crystal	space group	case	functional	remark	result	experiment
HfZn2O4	C2/m, No. 12	S(O) center (3-fold site), 1 in 20	r²SCANh	-	calculated widest gap near the Fermi level 4.016 eV; calculated gap between filled and empty levels 4.016 eV	-
Pt5PdYb2	I4/mmm, No. 139	-	GGA-PBEsol	-	density of states within about 0.4 eV of the Fermi level 4.469 states/eV per atom; shear modulus (Hill average) 72.71 GPa; Young's modulus (Hill average) 192.8 GPa; highest zone-centre vibration of the computed cell 180.5 cm⁻¹; energy of mixing from YbPt3 and YbPd3 in the Pm-3m structure -4.714 meV/atom; Poisson's ratio (Hill average) 0.326	-
Fe2Te	P-3m1, No. 164	sheet, 2 layers	r²SCAN+rVV10	doubtful	work function 4.15 eV	-
V2Pt3	I4/mmm	-	optB88-vdW	-	density of states within about 0.4 eV of the Fermi level 0.841 states/eV per atom	-
RhTe6I3	R-3c	Ru substituting for Rh, 1 in 4	r²SCAN+rVV10	-	substitution energy 1.24 eV	-
TiNi2Si3	I4/mmm	-	r2SCAN meta-GGA	-	density of states within about 0.4 eV of the Fermi level 0.428 states/eV per atom	-
NiPt3O8	R-3m, No. 166	sheet, 1 layer	r²SCAN+rVV10	-	mean electron mass 3.86 electron masses	-
NpYSb2	P4/mmm, No. 123	-	PET-OMat-S (machine-learned potential)	-	energy of formation -0.70 eV per atom	-
PdSrSb	P6_3/mmc, No. 194	neutral Sb(i) center, 24-atom cell, from the pure elements	r2SCAN meta-GGA	doubtful	defect formation energy 0.93 eV	-
post-titanite CaGe2O5	-	Na(Ca) center, 1 in 4	r2SCAN meta-GGA	-	substitution energy 5.75 eV	-
Zr7As4	P-1, No. 2	Bi(As) center (site 4 of 4), 1 in 16	DFT-LDA	-	density of states within about 0.4 eV of the Fermi level 0.716 states/eV per atom	-
AgHfGe2	P4/nmm, No. 129	(101)-oriented surface, 7.1 Å film	v2-sregTM	doubtful	work function 4.77 eV	-
NiIrY2	Fm-3m, No. 225	Zr(Y) center, 1 in 16	HSE06 hybrid DFT	doubtful: it includes the strain energy of another functional's geometry	substitution energy -0.05 eV	-
Cd4KRbCs2Sb4	C2/m, No. 12	-	GGA-PBEsol	-	energy of formation -0.37 eV per atom	-
Ba3Cr2O8	R-3m	W substituting for Cr, 1 in 4	GGA-PBEsol	doubtful	substitution energy -0.33 eV	-
AlMoN2	P3m1, No. 156	(11-20)-oriented surface, 7.5 Å film	r2SCAN meta-GGA	-	work function 3.61 eV	-
MgNbRuAl	F-43m	-	HISS	-	mean electron mass 0.35 electron masses	-
CaPt2	P63/mmc	neutral Pt vacancy (site 1 of 2), 36-atom cell, Pt-rich	r2SCAN meta-GGA	-	defect formation energy 1.49 eV	-
NiLuLiGe	F-43m, No. 216	neutral V(Li) center, 32-atom cell	GGA-PBEsol	-	calculated widest gap near the Fermi level 0.432 eV; calculated gap between filled and empty levels 0.000 eV	-
Lu2Si2O7	P4_32_12, No. 96	-	AM05	-	calculated band gap 5.18 eV	Lu2Si2O7 (C2/m): optical gap 7.15 eV (10 K, exciton peak in synchrotron VUV luminescence excitation)
Co3FeSc4	I4/mmm, No. 139	(100)-oriented surface, 8.7 Å film	GGA-PBEsol	-	density of states within about 0.2 eV of the Fermi level 1.161 states/eV per atom; largest spin moment on one atom 2.019 μB	-
GaZnSr	Imm2, No. 44	(010)-oriented surface, 11.3 Å film	HSE06 hybrid DFT	-	work function 3.75 eV	-
Bi5Hf4Sb3	Fmm2, No. 42	-	BLYP	doubtful	density of states within about 0.4 eV of the Fermi level 0.366 states/eV per atom	-
La2SSe2	Cmcm	-	DFT-LDA	-	volume 27.0 Å³ per atom	-